NbGa2SbO8 (space group Cm, #8) was studied in DFT (PBEsol), where its modulus of rigidity (Hill average) equals 58.86 GPa, its Hill-averaged Young's modulus equals 158.5 GPa, its Poisson's ratio (Hill) equals 0.346, its longitudinal sound speed in the polycrystalline material equals 6.844 km/s and its speed of sound (shear waves, polycrystal) equals 3.317 km/s.
Hf2SSe3 (space group P-3m1) (P-3m1 order with 25% unlike pairs) was studied in PET-OMat-S+D3(BJ) (machine-learned potential), where its lowest zone-center optical phonon frequency (negative if imaginary) equals 17.92 cm⁻¹.
SnZnO2 (space group P4mm) (at 4 GPa) was studied in PBE+D3, where its V/N equals 14.3 Å³ per atom.
Within rev-vdW-DF2, Ga6SbBi5 (space group Cm, #8) (-3% [010] uniaxial strain) is found to have a theoretical electronic band gap of 0.00 eV.
CoFeB (space group Ima2, #46) (-3% (001) biaxial strain, out-of-plane dimension fixed) was studied in DFT (PBE), where its D(E) averaged from about 0.2 eV below to about 0.2 eV above EF equals 0.711 states/eV per atom, its spin polarization P close to the Fermi level equals -20.35 %, its largest local magnetic moment (spin contribution) equals 1.952 μB and its half-trace of the in-plane stress tensor (compression negative) equals -19.87 GPa.
Ga2SrBaAs2 (space group Pm, #6) was studied in MACE-MPA-0 (machine-learned potential), where its B0 equals 44 GPa.
Within r2SCAN+D3(BJ), InGa2P3 (space group I-4m2) (-3.6% uniaxial strain along [100]) is found to have a lowest zone-center optical phonon frequency (negative if imaginary) of 73.83 cm⁻¹, an average high-frequency dielectric constant of 9.437 and a polarization-averaged long-wavelength refractive index of 3.072.
Within PET-MAD-S 1.6 (machine-learned potential), diamond cubic Si (space group Fd-3m) is found to have a V/N of 20.2 Å³ per atom. Measurements on it find a volume of 20.02 Å³/atom (300 K, diffraction).
Within rev-vdW-DF2, Ge2SbGaTe5 (space group P3m1, #156) is found to have an a of 4.195 angstrom, a c of 16.77 angstrom, a volumetric mass density of 6.334 g/cm³, a ⟨dNN⟩ of 2.928 angstrom, a minimum first-shell distance around Sb of 3.003 angstrom and a distance from antimony to the furthest atom in its first coordination sphere of 3.186 angstrom.
InTlI2 (space group P4/mmm, #123) was studied in DFT (PBEsol), where its second-order elastic constant C33 equals 39.36 GPa, its second-order elastic constant C44 equals 8.42 GPa, its Poisson's ratio (Hill) equals 0.322, its longitudinal sound speed in the polycrystalline material equals 2.307 km/s, its speed of sound (shear waves, polycrystal) equals 1.182 km/s and its θD from elastic constants equals 120.7 K.
ZrCu (space group Cm, #8) was studied in DFT (PBEsol), where its V/N equals 16.9 Å³ per atom.
NbZrSi4 (space group Amm2, #38) (with the lattice vectors of TiNbSi4) was studied in DFT (PBEsol), where its D(E) averaged from about 0.2 eV below to about 0.2 eV above EF equals 0.393 states/eV per atom.
Within PET-OMat-S (machine-learned potential), SbAlPAs (space group R3m, #160) is found to have an E_form of -0.08 eV/atom.
Within DFT (LDA), PbTiO4 (space group Cmmm) (-1.2% biaxial strain in the (001) plane) is found to have a V/N of 11.7 Å³ per atom.
NbSiC2 (space group P63mc, #186) was studied in DFT (PBE), where its second-order elastic constant C33 equals 325.4 GPa and its second-order elastic constant C44 equals 64.40 GPa.
Within MACE-MPA-0 (machine-learned potential), GdTiO3 (space group Pm-3m) is found to have a lowest zone-center optical phonon frequency (negative if imaginary) of -95.75 cm⁻¹.